MoSSe, sheet / PBE / calculated lowest direct band-gap energy E_dir 1.571 eV
bismuth tellurochloride in P6_3mc, uniaxial [0001] strain of +1.5%, laterally clamped / r2SCAN+D3(BJ) / average electron effective mass 0.22 m_0; vs observed: BiTeCl (P63mc): electron mass = 0.191 m_e (doped, in the basal plane, Shubnikov-de Haas oscillations)
Ca2In2O5 in Pmm2 / SevenNet-l3i5 (machine-learned potential) / formation enthalpy -2.09 eV atom⁻¹
Fe4Co in Fmmm / PBEsol / magnetic moment 2.19 μB per atom
Ba-122 (Ba122), -1.5% (001) biaxial strain / PBE (remark: doubtful) / calculated bandgap energy 0.00 eV; vs observed: unstrained BaFe2As2 (phase not stated): band gap = 0 eV (a metal, no gap)
Sn2GeP4 in P2_1/m / PBE / formation enthalpy 0.24 eV atom⁻¹
beta-quartz silica, (0001) biaxial strain, ε∥ = +2.4%, ε⊥ = 0 / PBEsol / average electron effective mass 0.51 m_0; vs observed: SiO2 (amorphous): electron mass = 0.5 m_e (film, tunnelling effective mass, thermally grown thin oxide, Fowler-Nordheim tunnelling)
As2PCl in P3m1 / PBE+D3(BJ) / density 4.399 g/cm³ / mean distance to the closest neighbouring atom 2.526 Å / cell length a 3.677 Å / unit-cell parameter c 20.91 Å / mean first-shell distance ⟨R⟩ for the Cl site 2.795 Å
SrFe2ZrO6 in Imm2, -0.5% (001) biaxial strain / rigid-ion Morse (force field) / atomic volume 11.4 A^3/atom
HfZrCl8 in P2 / PBE+D3(BJ) / atomic volume 27.5 A^3/atom
ZnGaAlSe4 in I-4, under an applied pressure of 0.5 GPa / r2SCAN / lowest zone-center optical phonon frequency (negative if imaginary) 83.05 cm^-1 / average ε∞ 6.179 / orientationally averaged refractive index in the long-wavelength limit 2.486 / signed birefringence (nε − nω) 0.029
rock salt gadolinium nitride, -1.5% (001) biaxial strain / PET-OMat-S (machine-learned potential) / atomic volume 15.2 A^3/atom; vs observed: unstrained GdN (Fm-3m): volume = 15.62 Å³/atom (diffraction)
Ba3Al2In2 in Immm / r2SCAN / atomic volume 37.3 A^3/atom
Ba2PbTi3O9 in P-3m1 / r2SCAN+rVV10 / atomic volume 12.4 A^3/atom
Pb5Si3 in P3m1, under an applied pressure of 2 GPa / r2SCAN / density of states N(E) averaged over approximately EF ± 0.2 eV 0.414 states/eV per atom
zinc silicon nitride in Pna2_1, same cell size and shape as ZnGeN2 / PBEsol / mean distance to the closest neighbouring atom 1.864 Å / average nearest-neighbor distance at the 4-coordinate Si site 1.795 Å
platinum disulfide, sheet / PBEsol / calculated lowest direct band-gap energy E_dir 1.892 eV
LaLuAl2O6 in P4/mmm / MACE-MPA-0+D3(BJ) (machine-learned potential) / atomic volume 10.2 A^3/atom
CuScBr4 in C2/m / LDA (remark: doubtful) / average electron effective mass 1.01 m_0
TaNb5Mo6Al4 in C2 / vdW-DF / calculated bandgap energy 0.00 eV
CaLa2TiO6 in P2_1/c, uniaxially strained by +1.5% along [010] / LDA / calculated lowest direct band-gap energy E_dir 3.353 eV
Co2Pd3Ni3Ge8 in Pm / r2SCAN / density of states N(E) averaged over approximately EF ± 0.4 eV 0.343 states/eV per atom
BaSrZr2O6 in Pmm2, -1.5% (001) biaxial strain / r2SCAN / energy relative to the unstrained structure 7.289 meV per atom / average in-plane stress (tensile positive) -5.301 GPa
ZnHfO3 in R3c / PBE / density 8.176 g/cm³ / mean distance to the closest neighbouring atom 2.018 Å / cell length a 5.329 Å / unit-cell parameter c 14.46 Å / average nearest-neighbor distance at the 3-coordinate Hf site 2.063 Å
InB5N6 in R32 / HSE06@PBE / calculated bandgap energy 4.54 eV
Zr5CuSn3 in P6_3/mcm, uniaxially strained by +3% along [0001] / PBEsol / atomic volume 20.9 A^3/atom
Sn2SSe in P4/mmm, uniaxially strained by -0.8% along [100] / PBE / unit-cell parameter c 5.961 Å / density 5.494 g/cm³ / mean distance to the closest neighbouring atom 2.972 Å / distance from tin to the closest atom in its first coordination shell 2.972 Å / longest Sn bond length in the first coordination shell 2.981 Å / average strain perpendicular to the loading direction 0.238 %
TaNbAl6 in C2/m, at 8 GPa / rSCAN / density of states N(E) averaged over approximately EF ± 0.2 eV 0.109 states/eV per atom
RhHgPb4 in I422 / PBE / density of states N(E) averaged over approximately EF ± 0.2 eV 0.593 states/eV per atom
PbSn4Se5 in I4/mmm, uniaxially strained by +2.25% along [100] / PBEsol / calculated bandgap energy 0.00 eV
ZrC in P63mc, on the lattice of SnC / r2SCAN / mean distance to the closest neighbouring atom 2.179 Å / average nearest-neighbor distance at the 4-coordinate Zr site 2.186 Å
SnSi3O8 in C2 / rigid-ion Morse (force field) / bulk modulus K 10 GPa